In2Al3N5 (C2) / r2SCAN+D3(BJ) / average volume per atom 12.1 Å³/atom
MnPdNiGa (I-4m2), (100) surface, 5.7 Å film / PBEsol+DMFT / largest persistent d-electron local moment in the paramagnet 3.992 μB / max. d-shell μ_inst 4.056 μB
Sr4Cd2Bi3Sb (Cm) / HSE06 / E_f -0.87 eV per atom
Ti3W (Cmcm), (001) surface, 8.8 Å film / WC / vacuum work function 3.74 eV
LaPdGaAl (R3m) / r2SCAN+SOC / E_f -0.77 eV per atom
MnCoGe (P63/mmc) / r²SCAN / N(E) within ~0.4 eV of E_F 0.467 states/eV per atom / spin polarisation near the Fermi level -8.01 % / maximum site-projected spin moment 3.657 μB [observed: ordered moment = 2.4 μB (hexagonal Ni2In-type, for Mn, NMR)]
Ba2SrAl2As4 (C2/m) / PBEsol / bulk modulus B_0 42 GPa
Mg2TaAlB8 (P6/mmm) / r²SCAN / N(E) within ~0.4 eV of E_F 0.147 states/eV per atom
Fe9PtNi2 (P4/mmm), Al substitutional on Fe (next to 8 Fe), 1 in 18 / PBEsol+DMFT / largest persistent d-electron local moment in the paramagnet 1.914 μB / max. d-shell μ_inst 2.441 μB
V2CuGa(0 1 0) surface (P21/m), 9.4 Å film / HISS (remark: doubtful: it includes the strain energy of another functional's geometry) / γ_surf 2.10 J/m2
KH4MnO2Cl3 (P-1), neutral O interstitial, 44-atom cell / r²SCAN / total magnetization of the cell 20 μB / maximum site-projected spin moment 4.412 μB
Ag2TeS (Cmc21) / HSE06 / N(E) within ~0.4 eV of E_F 0.049 states/eV per atom